cubic monostrontium ruthenate / PET-OMat-S (machine-learned potential) / bulk modulus 150 GPa; vs measured: SrRuO3 (Pnma): bulk modulus 171.5 GPa (polycrystal, speeds of sound)
GaIn3O6 [R-3] / DFT-PBE / bulk modulus 123 GPa
Lu2GaAlO6 [R3] / SevenNet-l3i5 (machine-learned potential) / bulk modulus 177 GPa
TiSi5C6 [P3m1] / DFT-PBEsol / bulk modulus 211 GPa
Co2Mg11 [I-43m] / SevenNet-l3i5 (machine-learned potential) / bulk modulus 46 GPa
Ba [Im-3m] / DFT-PBE / bulk modulus 9 GPa; vs measured: bulk modulus 10.3 GPa (bcc)
rutile-type manganous fluoride / SevenNet-l3i5 (machine-learned potential) / bulk modulus 78 GPa; vs measured: bulk modulus 85 GPa (rutile, 298 K, pressure derivative fixed at 4.2, high-pressure X-ray diffraction)
CsCl-type MnRh / MACE-MPA-0 (machine-learned potential) / bulk modulus 192 GPa
KGeI3 [Pm-3m] / DFT-PBEsol / bulk modulus 21 GPa
HfIn3N4 [Pm-3m], at the lattice parameters of HfTi3N4 / PET-OMAD-S (machine-learned potential) / bulk modulus 505 GPa
BaFe2HfO6 [P4/mmm] / DFT-PBE / bulk modulus 152 GPa
magnesium germanium nitride [P3m1] / PBEsol+D3(BJ) / bulk modulus 138 GPa
InGaAl2O6 [R3] / SevenNet-0 (machine-learned potential) / bulk modulus 184 GPa
FeTeSe [Pmn21] / MACE-MPA-0 (machine-learned potential) / bulk modulus 80 GPa
Al2PAs [Pm] / DFT-PBE / bulk modulus 75 GPa
YSiGeNbO8 [I-4m2] / MACE-MPA-0 (machine-learned potential) / bulk modulus 192 GPa
CuCr2S2Te2 [Cm] / MACE-MPA-0 (machine-learned potential) / bulk modulus 64 GPa
hawleyite (cadmium(II) sulfide) / DFT (LDA) / bulk modulus 69 GPa; vs measured: CdS (wurtzite, P63mc): bulk modulus 62 GPa (298 K)
La2CdS4 [Fd-3m] / MACE-MPA-0 (machine-learned potential) / bulk modulus 52 GPa
In2GaAsSb2 [Pmn21] / PET-OMat-S (machine-learned potential) / bulk modulus 43 GPa
ZrAg [R-3m] / DFT-PBEsol / bulk modulus 104 GPa
cubic calcium titanium trioxide [Pm-3m] / MACE-MPA-0 (machine-learned potential) / bulk modulus 180 GPa; vs measured: CaTiO3 (perovskite, Pnma): bulk modulus 177 GPa (adiabatic aggregate value)
Ni5CuAl6 [Cmmm] / EAM (force field) / bulk modulus 79 GPa
CuNa2SbI6 [P4/m] / DFT-PBE / bulk modulus 21 GPa